Calculated properties

With TASK, we obtain for RbNdS₂ [No. 166] a highest spin moment of any atom of 2.990 Bohr magnetons.
With HSE06+D3(BJ), we obtain for NbVSe₄ [No. 160] ((1,1) superlattice) a highest spin moment of any atom of 1.417 Bohr magnetons.
With PBE0-1/3, we obtain for LaCmCl₆ [No. 174] a highest spin moment of any atom of 6.765 Bohr magnetons.
Calculations on MnSe [No. 194] with HSEsol (remark: not the ground state) yield a highest spin moment of any atom of 4.432 Bohr magnetons.
Calculations on Y₂FeAu [No. 123] with PBEsol (remark: doubtful) yield a highest spin moment of any atom of 1.512 Bohr magnetons.
Calculations on MgMnW₂O₈ [No. 2] ((2,2) superlattice) with optB88-vdW (remark: not the ground state) yield a highest spin moment of any atom of 4.455 Bohr magnetons.
Calculations on a sheet of CrSCl (two layers, parallel, Cl over Cl) with LAK yield a highest spin moment of any atom of 3.092 Bohr magnetons.
Calculations on zircon-type DyAsO₄ with PBEsol yield a highest spin moment of any atom of 4.851 Bohr magnetons, a DOS within ~0.4 eV of EF of 0.942 states/eV per atom and a spin polarisation in the vicinity of the Fermi level of -100 %.
Calculations on hexagonal Gd₂O₃ with MVS yield a highest spin moment of any atom of 6.751 Bohr magnetons.
Measurements on Fe3N (P6322) find an ordered moment of 2.2 μB (powder, for Fe, 4.2 K, time-of-flight neutron diffraction). With HSE06, we obtain for Fe₃N [No. 182] a highest spin moment of any atom of 3.010 Bohr magnetons.
Calculations on ErVS₄ [No. 141] with HSE06 yield a highest spin moment of any atom of 2.998 Bohr magnetons.
With HISS, we obtain for Fe3CuBi2Sb2Te4 [Pm] (1 + 1 superlattice) (remark: not the ground state) a highest spin moment of any atom of 2.909 Bohr magnetons.